Calculated properties

At the DFT (r2SCAN) level, Al1 Cu4 Ga3 Se8(112) surface [P1] (outermost layer Cu2GaAlSe4, subsurface Cu2Ga2Se4, from the bulk band edges) shows an electron affinity χ of 4.38 eV.

At the DFT (r2SCAN) level, B4 Mo1 Y1(100) surface [Pbam] (outermost layer B (out of YMoB), subsurface B, YMo (out of YMoB), B, B, B, B, YMoB, B, B, YMoB and B, from the bulk band edges) shows an electron affinity χ of 4.14 eV.

At the hybrid DFT (HSE06) level, Ba3 O1 Si1(121) surface [Imma] (outermost layer 2 Ba, subsurface Ba, from the bulk band edges) (remark: The ionisation energy lies outside the usual range, so it may be wrong) shows an electron affinity χ of 1.19 eV.

At the DFT (r2SCAN) level, pseudocubic Si3P4(110) surface [P-43m] (outermost layer a half-occupied layer of SiP2, subsurface P, from the bulk band edges) shows an electron affinity χ of 4.96 eV.

At the r²SCAN+U level, Fe1 K3 O3(110) surface [C2/m] (outermost layer O, subsurface K, from the bulk band edges) shows an electron affinity χ of 0.50 eV.

According to hybrid DFT (HSE06), Cu3 Nb1 S3 Se1(11-20) surface [R3m] (outermost layer a half-occupied layer of Cu2S2, subsurface CuNbSeS, from the bulk band edges) has an electron affinity χ of 2.94 eV.

According to DFT (r2SCAN), rock-salt strontia(210) surface [Fm-3m] (outermost layer a half-occupied layer of SrO, subsurface SrO, from the bulk band edges) has an electron affinity χ of 0.11 eV. In experiments on SrO (Fm-3m), the electron affinity is 1 eV.

At the hybrid DFT (HSE06) level, Gd2 O6 W1(120) surface [P212121] (outermost layer a half-occupied layer of O, subsurface a half-occupied layer of O and O, from the bulk band edges) shows an electron affinity χ of 2.83 eV.

At the r²SCAN+U level, Ba2 O6 V1 Zr1(110) surface [I4/mmm] (outermost layer Ba2O2, subsurface ZrVO4, from the bulk band edges) shows an electron affinity χ of 1.51 eV.

According to DFT (r2SCAN), a (010)-oriented surface of zinc ultraphosphate (ZnP4O11) [P-1] (outermost layer O, subsurface O, 2 O, P, PO, P and O, from the bulk band edges) has an electron affinity χ of 3.46 eV.

According to r²SCAN+U, the (10-11) surface of Rb2Nb6VCl18 [R-3] (ending in Cl over V, from the bulk band edges) has an electron affinity χ of 4.36 eV.

At the DFT (r2SCAN) level, La2 O5 Zn2(010) surface [Pnma] (outermost layer a half-occupied layer of O, subsurface La, from the bulk band edges) shows an electron affinity χ of 2.09 eV.

At the DFT (r2SCAN) level, Mg5 S4 Se1(001) surface [I4/mmm] (outermost layer MgSe, subsurface MgS, from the bulk band edges) shows an electron affinity χ of 2.60 eV.

At the hybrid DFT (HSE06) level, bismuth platinate pyrochlore(110) surface (outermost layer 2 O, subsurface BiPt, from the bulk band edges) shows an electron affinity χ of 3.86 eV.

At the hybrid DFT (HSE06) level, beta-tin monoselenide(010) surface (outermost layer Sn, subsurface Se, from the bulk band edges) shows an electron affinity χ of 3.85 eV. As measured, SnSe (orthorhombic (GeS-type, Pnma)) has an electron affinity of 4.03 eV ((100) face, photoemission plus optical absorption).

According to hybrid DFT (HSE06), enargite-type copper selenophosphate(100) surface (outermost layer a half-occupied layer of Cu2Se2, subsurface CuPSe2, from the bulk band edges) has an electron affinity χ of 4.92 eV.